Calculated properties

Q: What does PBEsol+DMFT give for Pd2InO4 (I41/a)?
A: The maximum long-time d-shell magnetic moment in the paramagnetic phase is 0.040 μB and the max. d-shell μ_inst is 1.030 μB.

Q: What does vdW-DF-C09 give for Sr incorporated on the Rb sublattice in Rb₂MnBr₄ (#139) (substitution level 1/8)?
A: The computed max. energy gap near EF is 2.061 eV and the computed ε(lowest unoccupied) − ε(highest occupied) is 0.000 eV.

Task: estimate the PBEsol result for Ti₂ZrMoC₄ (#160).
Answer: stiffness matrix element C33 503.7 GPa, stiffness matrix element C44 207.2 GPa, Hill-averaged Poisson ratio 0.220, longitudinal sound velocity vl (polycrystalline) 9.108 km s⁻¹, speed of sound (shear waves, polycrystal) 5.459 km s⁻¹ and Debye temperature derived from elastic moduli 818.2 K

Task: estimate the HSE12 result for a neutral N interstitial in Mg₈Rh₂Au (#2) (33-atom host supercell).
Answer: average DOS within approximately ±0.4 eV of the Fermi level 0.255 states/eV per atom

Q: What does r²SCAN give for InGa₂ (#227)?
A: The unit cell dimension a is 7.967 angstrom.

Q: What does PBEsol give for AgZnPS₄ (#82)?
A: The ΔEf is -0.39 eV atom⁻¹.

Q: What does PBEsol give for the (001) surface of monoclinic CsSnCl₃ (7.7 Å slab)?
A: The conduction band minimum below the vacuum level is 2.97 eV.
In experiments on CsSnCl3 (Pm-3m), the electron affinity is 3.47 eV (film, IPES aligned with DFT DOS).

Q: What does HISS give for the (11-20) surface of SrAuAs (P63/mmc) (8.9 Å film)?
A: The conduction band minimum below the vacuum level is 3.02 eV.